Simulation summary

compound, space group, case, functional, remark, result, observed
Tl₂ZrF₆ (thallium zirconium fluoride), "P3̄m1, No. 164", -, HSE06, -, calculated band gap Eg 6.04 eV, -
YTeF, P63mc, -, PBEsol+D3(BJ), doubtful, "average high-frequency dielectric constant 7.221; n_avg (long-wavelength limit, mean over directions) 2.687", -
InGa3S2Se4, P1, -, r²SCAN, -, V/N 25.5 Å3/atom, -
Ti2PtAu, P4/mmm, -, r²SCAN, -, "D(E) averaged from about 0.2 eV below to about 0.2 eV above EF 1.082 states/eV per atom; ⟨vF⟩ 3.887 10⁵ m/s; directionally averaged bare plasma frequency 5.807 eV; ωp (basal plane) 5.730 eV; ħω_p,c 5.958 eV; direction-averaged ρλ 6.673 10⁻¹⁶ Ω m²", -
ZnSe (zinc selenide), -, -3% uniaxial strain parallel to [001], SOGGA, doubtful, low-frequency dielectric constant 10.1, unstrained ZnSe (F-43m): static permittivity = 8.7
Na2AgAuF8, Fmmm, -, r²SCAN, -, V/N 13.4 Å3/atom, -
Ti₆SnTe₂ (titanium tin telluride), "P6̄2m, No. 189", -, WC, doubtful: it includes the strain energy of another functional's geometry, heat of formation -0.39 eV/atom, -
Cd₆Te₅Se, "P31m, No. 157", -, HSE06, -, crystallographic density Dx 5.625 g/cm^3; average nearest-neighbor distance 2.768 angstrom; a-axis length 7.945 angstrom; unit-cell parameter c 7.513 angstrom; mean Te–neighbor distance (4 nearest neighbors) 2.839 angstrom, -
CdHgZn₂Te₄ (cadmium mercury zinc telluride), "Cm, No. 8", -, HSE06, -, a-axis length 16.63 angstrom; cell length b 4.477 angstrom; unit-cell parameter c 7.781 angstrom; crystallographic density Dx 6.172 g/cm^3; average nearest-neighbor distance 2.711 angstrom; lattice angle β of the conventional cell 117.6 deg, -
Cu₂CaGeTe₄, "I4̄2m, No. 121", under biaxial strain of -0.8% in the (100) plane, HSE03, -, V/N 30.6 Å3/atom, -
NbCo2Cu, Fm-3m, -, PET-OMAD-S (machine-learned potential), without LO-TO splitting, top zone-centre optical mode 240 cm⁻¹, -
β-cristobalite SiO₂, "I4̄2d, No. 122", under biaxial strain of +4.5% in the (110) plane, MACE-MPA-0 (machine-learned potential), -, V/N 17.1 Å3/atom, unstrained SiO2 (P3221): volume = 12.55 Å³/atom (diffraction)